First-principles data

Calculations on Ga<sub>4</sub>AlBAs<sub>6</sub> [P3m1, #156] (using the Ga<sub>4</sub>AlBP<sub>6</sub> cell parameters) with DFT (r2SCAN) yield a compression modulus of 130 GPa. With optB88-vdW, we obtain for monoclinic ordered Bi$_2$S$_{0.5}$Se$_{0.5}$Te$_2$ [Cm] an electron effective mass of 0.13 m0. Calculations on Nb<sub>4</sub>AlGa [Cmmm, #65] with DFT-PBEsol yield a V/N of 17 Å³ per atom. Calculations on Ba<sub>2</sub>TeSe<sub>2</sub> [I4/mmm, #139] with DFT-PBEsol yield a formation energy from the elements of -1.6 eV per atom. Calculations on Mn3Pt [P-4m2] (+3% biaxial strain in the (100) plane) with DFT-PBEsol yield a V/N of 13 Å³ per atom. When unstrained Mn3Pt (Pm-3m) is measured, the volume is 14.08 Å³/atom (diffraction). With LAK, we obtain for BaBiO3 [Pm-3m] (at 16 GPa) a calculated band gap E<sub>g</sub> of 0.0 eV. With SG4, we obtain for Cd<sub>5</sub>Mg<sub>3</sub>S<sub>7</sub>Te [Cm, #8] a V/N of 25 Å³ per atom. Calculations on CrNiCo<sub>4</sub>Al<sub>2</sub> [R-3m, #166] with DFT-PBEsol yield a length of lattice vector a of 3.973 angstrom, a c of 19.41 angstrom, a theoretical density of 7.517 g/cm3 and an average distance from each atom to its closest neighbor of 2.424 angstrom.